{"compound": "YOI", "space_group": "R3̄m", "system": "-2.4% (0001) biaxial strain", "method": "rev-vdW-DF2", "calculated smallest direct gap [eV]": 2.124}
{"compound": "hexaiodobenzene (C₆I₆)", "method": "rVV10", "calculated smallest direct gap [eV]": 1.078}
{"compound": "MgGeO₃", "space_group": "R32", "method": "DFT-HSE06", "calculated smallest direct gap [eV]": 5.125, "expt.": "MgGeO3 (Pbca): optical gap 5.68 eV (polycrystal, 295 K, diffuse reflectance)"}
{"compound": "Y₃NbO₇", "space_group": "Cmcm", "system": "+2.4% biaxial strain in (001), no Poisson relaxation", "method": "GW (G₀W₀@r2SCAN)", "calculated smallest direct gap [eV]": 4.889}
{"compound": "SnO", "space_group": "Pca2₁", "system": "uniaxially strained by +1.5% along [100]", "method": "r2SCAN+rVV10", "calculated smallest direct gap [eV]": 2.218, "expt.": "unstrained SnO (P4/nmm): smallest direct gap 2.27 eV"}
{"compound": "C8H6Br2N2", "space_group": "Pca21", "method": "r2SCAN+rVV10", "calculated smallest direct gap [eV]": 3.175}
{"compound": "La₂Zr₂O₇", "space_group": "C2/m", "system": "+3% biaxial strain in (001), no Poisson relaxation", "method": "DFT-HSE06", "calculated smallest direct gap [eV]": 5.652, "energy relative to the unstrained cell [meV/atom]": 25.30, "mean in-plane stress, positive in tension [GPa]": 7.131}
{"compound": "Sn₃Br₂I₄", "space_group": "P3̄m1", "system": "6 GPa", "method": "evGW0@PBEsol", "calculated smallest direct gap [eV]": 1.841}
{"compound": "ordered AlP₀.₇₅Sb₀.₂₅", "space_group": "P4̄m2", "system": "in the unit cell of Al₄As₃Sb", "method": "rSCAN", "calculated smallest direct gap [eV]": 1.292}
{"compound": "Pb2CdS3", "space_group": "I4/mmm", "method": "rSCAN", "calculated smallest direct gap [eV]": 1.244}
{"compound": "Sc₂Ge₂Se₇", "space_group": "C2/m", "method": "LAK", "calculated smallest direct gap [eV]": 0.676}
{"compound": "chalcopyrite AgGaSe2", "space_group": "I-42d", "system": "at 2 GPa", "method": "rMGGAC", "remark": "doubtful: the run may have ended in a false, metastable or unconverged electronic or spin state", "calculated smallest direct gap [eV]": 1.871, "expt.": "AgGaSe2 (I-42d) at ambient pressure: band gap 1.8 eV"}
{"compound": "C₈H₇BrO₂Ru", "space_group": "P1̄", "method": "r2SCAN+D3(BJ)", "calculated smallest direct gap [eV]": 2.785}
{"compound": "C₂H₁₆Ga₉N", "space_group": "P2₁", "method": "HSE06+D3(BJ)", "calculated smallest direct gap [eV]": 2.437}
{"compound": "Ba₂Cu₂ZnO₂S₂", "space_group": "I4/mmm", "method": "DFT-HSE06", "calculated smallest direct gap [eV]": 1.997}
{"compound": "C6H18BGaO", "space_group": "P21/c", "system": "at 0.5 GPa", "method": "r2SCAN+D3(BJ)-ATM", "calculated smallest direct gap [eV]": 6.075}
{"compound": "KGaBr6", "space_group": "P1", "system": "-3% uniaxial strain along [001], other dimensions held", "method": "DFT (LDA)", "calculated smallest direct gap [eV]": 2.039}
{"compound": "LiAlSe₂", "space_group": "I4̄2d", "system": "uniaxially strained by -0.8% along [100]", "method": "DD-RSH-CAM", "calculated smallest direct gap [eV]": 4.582, "expt.": "unstrained LiAlSe2 (Pna21): band gap 3.6 eV (powder, optical band gap)"}
{"compound": "ordered In₀.₅Ga₀.₅P₀.₇₅As₀.₂₅", "space_group": "Pm", "method": "DFT-HSE06", "calculated smallest direct gap [eV]": 0.907}
{"compound": "C₁₀HgMn₂O₁₀", "space_group": "P1̄", "system": "+4.5% (010) biaxial strain", "method": "GW (G₀W₀@r2SCAN)", "calculated smallest direct gap [eV]": 4.545}
{"compound": "Ba₂HgS₃", "space_group": "Pnma", "method": "DFT-HSE06", "calculated smallest direct gap [eV]": 2.309, "hole mass (harmonic mean over directions) [m_e]": 0.637}
{"compound": "Ag₂SnCl₆", "space_group": "R3̄", "system": "-3% biaxial strain in (0001), no Poisson relaxation", "method": "HSE06+D3(BJ)", "calculated smallest direct gap [eV]": 3.302}
{"compound": "Ba₄Zn₂PNAs₂", "space_group": "Pm", "system": "-1% (001) biaxial strain", "method": "GW (G₀W₀@HSE06)", "calculated smallest direct gap [eV]": 1.293}
{"compound": "Li₄Pb₂S₅O", "space_group": "Cm", "method": "MN15-L", "calculated smallest direct gap [eV]": 0.964}
{"compound": "C4H4Cl2", "space_group": "P-1", "system": "at 3 GPa", "method": "sX-LDA", "calculated smallest direct gap [eV]": 2.854}
{"compound": "Cu2HfSSe2", "space_group": "C2/m", "system": "+2.4% uniaxial strain along [010], other dimensions held", "method": "DFT-PBEsol", "calculated smallest direct gap [eV]": 0.725}
{"compound": "Sr₂Ca₂Mg₂P₂BiSb", "space_group": "Cm", "method": "DFT-HSE06", "calculated smallest direct gap [eV]": 1.407}
{"compound": "Sr₄CrFeO₆", "space_group": "C2/m", "method": "DFT-HSE06", "calculated smallest direct gap [eV]": 1.807, "largest spin moment on one atom [μB]": 3.596}
{"compound": "KAuTeSe₂", "space_group": "C2/c", "method": "DFT-HSE06", "calculated smallest direct gap [eV]": 1.623, "hole mass (harmonic mean over directions) [m_e]": 0.467}
{"compound": "CuIn₂PSe₂", "space_group": "I4̄m2", "method": "DFT-r2SCAN", "remark": "doubtful: the gap is so narrow that the bands may be crossed or inverted", "calculated smallest direct gap [eV]": 0.095}
{"compound": "Y₂C₃N₆", "space_group": "C2/m", "method": "vdW-DF3-opt1", "calculated smallest direct gap [eV]": 2.534}
{"compound": "Ca₃Hf₂Se₇", "space_group": "I4/mmm", "method": "DFT-HSE06", "calculated smallest direct gap [eV]": 1.211}